Formula  Symmetry  Case  Functional  Result  experimental value
Cs2CaCd2S4  C2/m  -  optB88-vdW  theoretical band gap Eg 1.91 eV  -
IrNTe  P21/c  -  PET-MAD-S 1.6 (machine-learned potential)  average volume per atom 15.7 Å³/atom  -
monoclinic Ba2BiTaO6  -  under uniaxial strain of -3% in the [010] direction  r²SCAN  theoretical direct band gap 2.681 eV  Ba2BiTaO6 (R-3): band gap 3.2 eV (film, 40 nm, optical absorption)
Ga4Al3P6As  R3m  biaxially strained by +1% in the (10-10) plane  PBEsol  electron band mass 0.38 m_e  -
LuBiC3N6  R3  -  HSE06  a-axis lattice constant 6.476 angstrom; lattice constant c 14.94 angstrom; ρ_calc 4.626 g/cm^3; mean distance to the closest neighbouring atom 1.410 angstrom; shortest N–neighbor distance in the first coordination shell 1.204 angstrom; longest N bond length in the first coordination shell 1.240 angstrom  -
rock-salt GaTe  Fm-3m  +1% uniaxial strain along [110], other dimensions held  PET-OMat-S (machine-learned potential)  elastic strain energy 0.452 meV atom⁻¹; uniaxial stress (tension positive) 0.568 GPa  -
WMo2S2Se4  Cm  biaxially strained by -3.6% in the (001) plane  PET-OMAD-S+D3(BJ) (machine-learned potential)  elastic strain energy 25.77 meV atom⁻¹; ⟨σ∥⟩ (tension positive) -7.160 GPa  -
8H-SiC  P63mc  biaxially strained by -1.6% in the (11-20) plane  GFN1-xTB (tight binding)  average volume per atom 11.0 Å³/atom  unstrained SiC (8-layer polytype, P63mc): volume 10.34 Å³/atom (diffraction)
Rb2KCu3Sb2  R-3m  -  r²SCAN  formation enthalpy -0.27 eV per atom  -
Cr3WTi2C6  C2/m  -  BEEF-vdW  DOS near EF (about ±0.4 eV) 0.579 states/eV per atom; spin polarization around the Fermi energy 40.45 %; maximum atom-resolved spin moment 1.766 μB  -
V2Rh2In  I4/mmm  at the lattice parameters of Ta2Rh2In  r²SCAN  DOS near EF (about ±0.2 eV) 0.891 states/eV per atom  -
LaIr2Zn2  I4/mmm  applied [100]–[001] shear of +1.8%  BLYP  DOS near EF (about ±0.2 eV) 0.425 states/eV per atom; elastic strain energy 0.450 meV atom⁻¹; τ_shear 0.365 GPa  -
HfMnAuRh  F-43m  -  LAK  theoretical band gap Eg 0.00 eV  -
Sn2AlTaO6  R-3  on the lattice of Ge2AlTaO6  mBJ  theoretical band gap Eg 1.81 eV  -
Co2AlSi2  P-3m1  -  MACE-MPA-0 (machine-learned potential)  bulk modulus K 185 GPa  -
SrCaGeO4  Cmcm  -  PBEsol  formation enthalpy -2.57 eV per atom  -
AuRhGeS4  Imma  -  MACE-MPA-0 (machine-learned potential)  G_VRH 31.95 GPa; E_Hill 85.30 GPa; Poisson's ratio (Voigt–Reuss–Hill average) 0.335; polycrystalline P-wave velocity 4.573 km s⁻¹; polycrystalline transverse sound velocity 2.279 km s⁻¹; ΘD (elastic) 283.8 K  -
Al3GaBP5  Cm  -1% uniaxial strain along [001]  HSE06  theoretical direct band gap 1.779 eV; elastic strain energy 0.710 meV atom⁻¹; uniaxial stress (tension positive) -1.207 GPa  -
Zr4MoGa  P4/mcc  -  r²SCAN  bulk modulus K 118 GPa  -
Zr3NbGa2C2  P3m1  -  r²SCAN  a-axis lattice constant 3.280 angstrom; lattice constant c 13.99 angstrom; ρ_calc 6.754 g/cm^3; mean distance to the closest neighbouring atom 2.427 angstrom  -
L12 Ni3Fe  Pm-3m  -  PBEsol  a-axis lattice constant 3.487 angstrom; ρ_calc 9.086 g/cm^3; mean distance to the closest neighbouring atom 2.465 angstrom  a = 3.552 Å (ordered Cu3Au type)
CaCdCu4O6  Pmm2  biaxially strained by -0.5% in the (001) plane  PET-MAD-S 1.6 (machine-learned potential)  elastic strain energy 0.377 meV atom⁻¹; ⟨σ∥⟩ (tension positive) -1.005 GPa  -
CuAlTe2  I-42d  biaxially strained by +1.5% in the (001) plane  B3LYP  theoretical direct band gap 2.427 eV  unstrained CuAlTe2 (I-42d): band gap 2.06 eV (approximate)
C8H6N2O2Se4  P-1  biaxially strained by +0.8% in the (100) plane  rVV10  mh* (harmonic average over directions) 0.435 m_e; elastic strain energy 0.043 meV atom⁻¹; ⟨σ∥⟩ (tension positive) 0.082 GPa  -